crystal & symmetry & theory & remark & result & observed \\
\hline
disodium trititanate (Na$_2$Ti$_3$O$_7$) & P2$_1$/m & HSEsol & the highest polar mode's & ω$_{TO}$(Γ) 947 cm-1 & - \\
beta-dibarium titanate & - & GGA-PBE & - & volume 18.2 Å3/atom & volume 17.61 Å³/atom (diffraction) \\
rock-salt sodium fluoride & Fm$\bar{3}$m & r2SCAN+D3 & - & ω$_{TO}$(Γ) 275 cm-1 & zone-centre TO phonon 244 cm⁻¹ (cubic) \\
B2 MgAg & Pm-3m & HSE & - & cell length a 3.329 Å & a = 3.305 Å (CsCl type (B2)) \\